Computed values

Q: What does r2SCAN give for ordered ScGa0.5Al0.5O3 (space group R3, #146)?
A: The calculated band gap E_g is 5.46 eV.

Task: estimate the PBE result for Al2PAs (space group Cm).
Answer: calculated band gap E_g 1.47 eV

Q: What does PBE give for a sheet of InCl?
A: The calculated band gap E_g is 2.76 eV.

Q: What does HSE06+D3(BJ) give for ordered Cd0.5Zn0.5Se0.5Te0.5 (space group P3m1, #156)?
A: The calculated band gap E_g is 1.56 eV.

Q: What does rev-vdW-DF2 give for MoSeTe (space group P-6m2, #187)?
A: The calculated band gap E_g is 0.56 eV.

Q: What does PBE give for alpha-Ga2O3 (space group R-3c) (-1.5% biaxial strain in the (11-20) plane, other dimensions held)?
A: The calculated band gap E_g is 2.63 eV.
Measurements on unstrained Ga2O3 (α, corundum, R-3c) find a band gap of 5.1 eV.

Task: estimate the vdW-DF-cx result for sodium bismuth sulfide (space group R-3m, #166).
Answer: calculated band gap E_g 1.47 eV
Measurements on NaBiS2 (alloy, Fm-3m) find a band gap of 1.4 eV (nanostructure, optical absorption).

Q: What does HSE06 give for ε-iron monosilicide (remark: doubtful: the step to a band edge, which was taken from another method's bands, may not hold here)?
A: The calculated band gap E_g is 1.41 eV.
As measured, it has a band gap of 0.06 eV (cubic, approximate, below 100 K; gap closes at higher temperature).

Task: estimate the GW (G0W0 from PBE) result for Al4Se3S (space group P3m1) (-0.5% biaxial strain in the (0001) plane).
Answer: calculated band gap E_g 2.14 eV

Task: estimate the PBEsol result for B2Co2La (space group I4/mmm, #139) (+1.6% biaxial strain in the (001) plane).
Answer: calculated band gap E_g 0.00 eV
In the lab, unstrained B2Co2La (I4/mmm) shows a band gap of 0 eV (metallic, no gap).

Q: What does WC give for Al9NbTaTi (space group Fmm2, #42) (+1.5% shear strain between [001] and [010])?
A: The calculated band gap E_g is 0.00 eV.

Task: estimate the PBE result for ordered CuGa0.5Al1.5 (space group Pmmm, #47).
Answer: calculated band gap E_g 0.00 eV

Q: What does PBE0@PBE give for NaORb (space group P4/nmm, #129)?
A: The calculated band gap E_g is 2.87 eV.

Task: estimate the r2SCAN result for ordered Zr0.4Ti0.6N (space group C2/m, #12) (+3% uniaxial strain along [001], other dimensions held).
Answer: calculated band gap E_g 0.00 eV

Q: What does LDA give for ordered MoS0.25Se1.25Te0.5 (space group Pm, #6) (-1.5% uniaxial strain along [010])?
A: The calculated band gap E_g is 0.43 eV.

Task: estimate the HSE06@PBE result for cubic silicon nitride.
Answer: calculated band gap E_g 4.67 eV
Measurements on it find a band gap of 4.85 eV (powder, soft X-ray emission and absorption).